rMS-RPBEl predicts that Cs2MgPbTe4 (space group I-42m) has a cell volume per atom of 45.1 A^3/atom. DFT (LDA) predicts that Al2In3P3Sb2 (space group No. 44) has a cell volume per atom of 25.8 A^3/atom. HISS gives Ga4PN2Sb (space group Pm) a cell volume per atom of 16.3 A^3/atom. DFT-PBEsol predicts that BrLi (space group No. 136) has a cell volume per atom of 25.5 A^3/atom. As measured, BrLi (Fm-3m) has a volume of 20.81 Å³/atom (diffraction). DFT (LDA) gives Ge3Si (space group C2/m) a cell volume per atom of 21.2 A^3/atom. DFT-PBEsol gives Cd6SeTe5 (space group No. 156) a cell volume per atom of 33.1 A^3/atom. DFT-r2SCAN predicts that BaPt2Cu4 (space group I4/mmm) has a cell volume per atom of 16.3 A^3/atom. DFT-PBEsol predicts that CaNi2P2 (space group I4/mmm) has a cell volume per atom of 13.8 A^3/atom. PET-MAD-S 1.6+D3(BJ) (machine-learned potential) predicts that CsN2Ta (space group No. 122) has a cell volume per atom of 20.9 A^3/atom. optPBE-vdW predicts that GeSe (space group No. 87) has a cell volume per atom of 30.0 A^3/atom. As measured, GeSe (Pnma) has a volume of 22.91 Å³/atom (diffraction). DFT-HSE06 gives Sc3InB4 (space group Pmmm) a cell volume per atom of 12.8 A^3/atom. DFT-PBEsol gives AuBa2Bi (space group No. 225) a cell volume per atom of 34.3 A^3/atom.